At the LDA level, KYS2 [R-3m] (on the lattice of KBiS2) shows a Voigt–Reuss–Hill shear modulus of 28.29 GPa, a VRH Young's modulus of 68.24 GPa, an elastic stiffness coefficient c11 of 86.56 GPa, an elastic stiffness coefficient c12 of 18.78 GPa and an elastic stiffness coefficient c13 of 18.25 GPa. According to MACE-MPA-0 (machine-learned potential), Al has a Voigt–Reuss–Hill shear modulus of 27.57 GPa, a VRH Young's modulus of 74.34 GPa, an elastic stiffness coefficient c11 of 115.0 GPa, an elastic stiffness coefficient c12 of 65.06 GPa and an elastic stiffness coefficient c44 of 29.43 GPa. Experiment gives it a shear modulus of 26.1 GPa (293 K), a Young's modulus of 68.9 GPa (wire), a C11 of 108.2 GPa (fcc, single crystal, 298 K), a C12 of 61.3 GPa (cubic, single crystal, 298 K) and a C44 of 28.5 GPa (fcc). According to PET-MAD-S 1.6 (machine-learned potential), ordered Sn0.5Ge2.5N4 [I-4] has a Voigt–Reuss–Hill shear modulus of 93.83 GPa, a VRH Young's modulus of 241.2 GPa, an elastic stiffness coefficient c11 of 262.3 GPa, an elastic stiffness coefficient c12 of 152.7 GPa, an elastic stiffness coefficient c13 of 151.5 GPa and an elastic stiffness coefficient c33 of 248.6 GPa. At the PET-OMAD-S (machine-learned potential) level, InGa4Sb3As2 [R3m] shows a Voigt–Reuss–Hill shear modulus of 25.60 GPa, a VRH Young's modulus of 65.73 GPa, an elastic stiffness coefficient c11 of 85.85 GPa, an elastic stiffness coefficient c12 of 32.70 GPa, an elastic stiffness coefficient c13 of 28.93 GPa and an elastic stiffness coefficient c33 of 104.2 GPa. According to PET-OMat-S (machine-learned potential), Y2CuGa8 [P4/mmm] has a Voigt–Reuss–Hill shear modulus of 32.89 GPa, a VRH Young's modulus of 84.51 GPa, an elastic stiffness coefficient c11 of 106.1 GPa, an elastic stiffness coefficient c12 of 41.03 GPa, an elastic stiffness coefficient c13 of 43.84 GPa and an elastic stiffness coefficient c33 of 120.0 GPa. According to PET-OMAD-S (machine-learned potential), WMoAl10 [P312] has a Voigt–Reuss–Hill shear modulus of 96.47 GPa, a VRH Young's modulus of 232.8 GPa, an elastic stiffness coefficient c11 of 245.4 GPa, an elastic stiffness coefficient c12 of 63.01 GPa, an elastic stiffness coefficient c13 of 74.41 GPa and an elastic stiffness coefficient c33 of 280.8 GPa. According to PET-MAD-S 1.6 (machine-learned potential), chalcopyrite CuGaS2 [I-42d] has a Voigt–Reuss–Hill shear modulus of 33.23 GPa, a VRH Young's modulus of 87.36 GPa, an elastic stiffness coefficient c11 of 104.6 GPa, an elastic stiffness coefficient c12 of 64.58 GPa, an elastic stiffness coefficient c13 of 65.85 GPa and an elastic stiffness coefficient c33 of 104.8 GPa. According to PBE+U, NiO [R-3m] has a Voigt–Reuss–Hill shear modulus of 100.0 GPa, a VRH Young's modulus of 255.4 GPa, an elastic stiffness coefficient c11 of 328.3 GPa, an elastic stiffness coefficient c12 of 122.3 GPa, an elastic stiffness coefficient c13 of 128.5 GPa and an elastic stiffness coefficient c33 of 302.1 GPa. In experiments on it, the shear modulus is 90.77 GPa (298 K, Voigt-Reuss-Hill average of measured pseudocubic elastic constants) and the Young's modulus is 231.9 GPa (single crystal, 298 K, Voigt-Reuss-Hill average of measured pseudocubic elastic constants).